1. Ba2LaTaO6 (R-3, rhombohedral), Ir_{Ta}, 1 in 4: HLE17 total spin magnetic moment of the cell 2 μB, largest on-site spin moment 1.188 μB
2. Sc2MnNi2 (C2/m, monoclinic): GGA-PBEsol mean density of states in a window of roughly ±0.4 eV centred on EF 0.959 states/eV per atom, largest on-site spin moment 2.880 μB
3. Pd2In (Pnma, orthorhombic): HSE (remark: doubtful: it includes the strain energy of another functional's geometry) formation energy -0.72 eV atom⁻¹; vs experiment: formation enthalpy = -181.2 kJ/mol, or -0.6261 eV/atom (powder, 320 K, liquid-tin solution calorimetry)
4. Zr4Co (Ibam, orthorhombic), (010)-oriented surface, 6.3 Å film: r²SCAN mean density of states in a window of roughly ±0.2 eV centred on EF 1.420 states/eV per atom
5. GeSi7C7Sn (Cm, monoclinic), neutral Ge_{Si} (site 5 of 7), 48-atom cell, from the pure elements: LAK (remark: doubtful: it includes the strain energy of another functional's geometry) defect formation energy 1.08 eV
6. Ti3NbPt12 (P4/mmm, tetragonal), neutral He_{i}, 32-atom cell: r²SCAN greatest distance moved by any host atom 0.485 Å
7. ordered Mg0.25Cd0.5Hg0.25Se (I-42m, tetragonal), Ag_{Mg}, 1 in 4: HSE computed widest DOS gap near the Fermi level EF 1.191 eV, computed E_LUMO − E_HOMO 0.000 eV
8. Sc3GaO, (110)-oriented slab, about 13 Å thick (on the ordered crystal's own axes), with In for the outermost Sc: GGA-PBEsol average nearest-neighbor distance ⟨dNN⟩ 2.333 Å, thickness between the outermost atoms 12.22 Å, nearest-neighbour distance from a substitution site to the rest of the slab 2.696 Å
9. BaAgGaGe2 (I-4m2, tetragonal), (100)-oriented surface, 6.9 Å film: DFT-LDA mean density of states in a window of roughly ±0.2 eV centred on EF 0.401 states/eV per atom
10. MnPd12Au3 (P4/mmm), neutral Pd-on-Au antisite (site 1 of 2), 32-atom cell: r²SCAN+rVV10 mean density of states in a window of roughly ±0.4 eV centred on EF 1.080 states/eV per atom, largest on-site spin moment 4.268 μB
11. ordered YSc0.75In0.25N2 (P2/m, monoclinic), neutral V_{Sc} (site 1 of 2), 32-atom cell: r²SCAN average outward relaxation of the first-neighbor shell around the defect 0.163 Å, greatest distance moved by any host atom 0.176 Å
12. Zr4AlC2Sb (P-6m2), neutral Al-on-Zr antisite (site 2 of 2), 32-atom cell: HISS mean density of states in a window of roughly ±0.4 eV centred on EF 0.329 states/eV per atom